LaTaTe (space group P4/nmm) | PBE | volume 29.6 Å³ per atom
rock-salt HfC (space group Fm-3m), +1.5% biaxial strain in the (110) plane | PBE+SOC | density of states within about 0.2 eV of the Fermi level 0.140 states/eV per atom
TaGe2Sb (space group R3m), +1% equibiaxial strain in (0001) | r2SCAN+rVV10 | density of states within about 0.2 eV of the Fermi level 0.513 states/eV per atom | mean Fermi velocity 3.684 10⁵ m/s | energy relative to the unstrained cell 1.718 meV/atom | mean in-plane stress, positive in tension 1.345 GPa
cubic strontium titanium oxide, Pmmm initial structure | PBEsol | shear modulus (Hill average) 117.4 GPa | Young's modulus (Hill average) 290.6 GPa | elastic constant C11 348.5 GPa | elastic constant C12 103.2 GPa | elastic constant C44 113.9 GPa; vs experiment: shear modulus = 116.8 GPa, Young's modulus = 267 GPa, C11 = 322 GPa (cubic perovskite, resonant ultrasound spectroscopy), C12 = 102 GPa (cubic, single crystal, 298 K), C44 = 120.8 GPa (cubic perovskite, single crystal, 295 K, resonant ultrasound spectroscopy)
CuGaTi2O6 (space group P4/mmm) | PBEsol+U | density of states at the Fermi level 0.432 states/eV per atom | spin polarisation near the Fermi level -22.81 % | largest spin moment on one atom 0.082 μB
ordered Ta0.5Nb0.5P (space group P-6m2), at 8 GPa | r²SCAN (remark: without LO-TO splitting) | highest zone-center phonon 421 cm⁻¹
Al4PN3 (space group P-43m) | r²SCAN | volume 12.6 Å³ per atom
ZrTaSi2 (space group Pmc2_1) | TPSS | density of states within about 0.4 eV of the Fermi level 0.434 states/eV per atom
ordered In0.25Al0.75P (space group P3m1), +1% equibiaxial strain in (11-20) | GFN1-xTB (tight binding) | volume 23.0 Å³ per atom
antifluorite lithia | LDA | shear modulus (Hill average) 79.67 GPa | Young's modulus (Hill average) 186.5 GPa | elastic constant C11 229.4 GPa | elastic constant C12 26.63 GPa | elastic constant C44 67.78 GPa; vs experiment: Young's modulus = 140 GPa (ceramic), C11 = 216 GPa, C12 = 25 GPa, C44 = 59 GPa (300 K, inelastic neutron scattering)
YSc4In3N8 (space group Pm) | PBE | calculated band gap 1.22 eV
Hg2ZnSTe2 (space group P3m1) | HSEsol | calculated band gap 0.00 eV
SnSiGe2 (space group Cm), Cm order with 61% unlike pairs | PBEsol | calculated band gap 0.00 eV
In2PN (space group P-4m2) | PBE0 | calculated smallest direct gap 0.638 eV
silver bismuth disulfide (space group I4_1/amd) | PBEsol | volume 21.4 Å³ per atom; vs experiment: AgBiS2 (P-3m1): volume = 22.79 Å³/atom (diffraction)
Sn9Si3O16 (space group C222) | PBE | electron effective mass 0.46 electron masses
NaMgP (space group P63mc) | PBEsol (remark: without LO-TO splitting) | highest zone-center phonon 364 cm⁻¹
Sr2HfTiO6 (space group P4/mmm) | PBEsol | formation energy -3.36 eV per atom
ordered Mg0.5Zn0.5O (space group P3m1) | PBE+D3(BJ) | formation energy -2.03 eV per atom
strontium subnitride (space group R-3m), ε_[0001] = +2.4%, uniaxial | PET-OMAD-S (machine-learned potential) | volume 31.3 Å³ per atom
AlBN2 (space group P-6m2), at 1.5 GPa | PET-MAD-S 1.6+D3(BJ) (machine-learned potential) | lowest optical phonon at the zone centre (negative if imaginary) -238.9 cm⁻¹
TiMo2Ni9 (space group R3m) | PET-OMat-S (machine-learned potential) | formation energy -0.16 eV per atom
lanthanum scandate (space group C2/m) | WC (remark: doubtful) | electron effective mass 2.76 electron masses
Ru2Co4NiPt (space group P2/m), +3% biaxial strain in the (010) plane, other dimensions held | PBE | magnetic moment 1.11 μB per atom